Computed values

formula; space group; system; functional; remark; result; experiment
InS; C2/m; +2% biaxial strain in the (010) plane; DFT-LDA; without LO-TO splitting; top zone-centre optical mode 286 cm-1; unstrained InS (Pnnm): highest zone-centre phonon 317.6 cm⁻¹ (single crystal, 300 K, Raman scattering)
zincblende AlAs; F4̄3m, No. 216; constrained to the GaAs lattice; HSE06 hybrid DFT; -; theoretical E_g (direct) 2.957 eV; unstrained AlAs (F-43m): smallest direct gap 3.0 eV (approximate)
ZnSiN₂; R3m, No. 160; -2% (0001) biaxial strain; CHGNet 0.3.0 (machine-learned potential); -; mean atomic volume 11 Å^3/atom; -
AlGaB₂N₄; P6̄m2, No. 187; at p = 1 GPa; PBE0@PBE; -; theoretical E_g (direct) 4.660 eV; -
Hf₂PbCaO₆; Amm2, No. 38; at p = 2.5 GPa; r2SCAN meta-GGA; -; "longest Hf–neighbour distance in the first coordination sphere 2.162 angstrom; relative change in volume ΔV/V_0 -1.744 %"; -
A-type Y₂O₃; P3̄m1, No. 164; at p = 2.5 GPa; PBE0; -; theoretical E_g (direct) 6.749 eV; Y2O3 (Ia-3) at ambient pressure: band gap 5.6 eV (approximate)
SnMgSeTe; R3m, No. 160; -; PET-OMat-S (machine-learned potential); -; min. optical phonon freq. at Γ (imag. as negative) 65.68 cm-1; -
Mo₄WC₅; Amm2, No. 38; -1.6% (001) biaxial strain; DFT (PBEsol); -; "longest W–neighbour distance in the first coordination sphere 2.170 angstrom; lattice strain perpendicular to the (001) planes 1.008 %"; -
GdRu2; Fd-3m; -1.2% biaxial strain in the (001) plane; DFT-LDA; -; mean atomic volume 17 Å^3/atom; -
NbSe₂Br₂; C2/m, No. 12; +1.2% (001) biaxial strain; r2SCAN+D3(BJ)-ATM; doubtful; "⟨ε_∞⟩ 6.554; n_∞ (orientational average) 2.560"; -
3C-SiC; -; -; DFT-LDA; -; theoretical E_g (direct) 4.513 eV; smallest direct gap 6.0 eV (3C, 298 K)
Ga₁₀Co₂ScY; Pmmm, No. 47; -; r2SCAN meta-GGA; -; density of states N(E) averaged over approximately E_F ± 0.4 eV 0.269 states/eV per atom; -
Al₂InYN₄; P2/m, No. 10; -; HSE06@PBE; -; theoretical E_g (direct) 2.628 eV; -
GaInO₃; R3̄, No. 148; uniaxial strain ∥ [112̄0]: -1.5%; DFT (PBE); -; theoretical E_g (direct) 1.620 eV; unstrained GaInO3 (β-Ga2O3 type, C2/m): band gap 3.3 eV (approximate)
R8 Si; -; at p = 5 GPa; SCC-DFTB (tight binding); -; theoretical E_g (direct) 0.993 eV; Si (Fd-3m) at ambient pressure: smallest direct gap 3.4 eV (300 K)
InBP₂; P4̄m2, No. 115; -; r2SCAN meta-GGA; -; mean atomic volume 18 Å^3/atom; -
CsNi2O3; C2/m; -; PBE+U; -; largest single-site spin moment (m_max) 1.750 Bohr magnetons; -
Ge₅Si; P3̄m1, No. 164; -; DFT (PBEsol); -; "G_H 52.43 GPa; VRH-averaged elastic modulus E 126.9 GPa; second-order elastic constant C11 150.4 GPa; second-order elastic constant C12 39.18 GPa; second-order elastic constant C13 29.49 GPa"; -
SrPb3; Pm-3m; -3% biaxial strain in the (001) plane, other dimensions held; r2SCAN meta-GGA; doubtful; "density of states N(E) averaged over approximately E_F ± 0.2 eV 0.393 states/eV per atom; avg. Fermi velocity v_F 4.882 10⁵ m/s; strain energy 15.93 meV atom⁻¹"; -
Nb₂AsP; Imm2, No. 44; shear strain of +4.5% between the [010] and [100] directions; DFT (PBE); doubtful; "density of states N(E) averaged over approximately E_F ± 0.2 eV 0.174 states/eV per atom; avg. Fermi velocity v_F 3.029 10⁵ m/s"; -
cotunnite-type CaH₂; Pnma, No. 62; -; DFT (PBE); -; theoretical electronic band gap 3.0 eV; -
Ti₂SrBaO₆; Pm, No. 6; at p = 1.5 GPa; rigid-ion Morse (force field); doubtful; mean atomic volume 12 Å^3/atom; -
WTe₂; R3m, No. 160; -; GW (G₀W₀@PBE); -; theoretical E_g (direct) 1.328 eV; -
HfO₂; P3̄m1, No. 164; shear strain of +5.4% between the [112̄0] and [0001] directions; DFT-LDA; -; "strain energy 0.224 meV atom⁻¹; shear stress 0.100 GPa"; -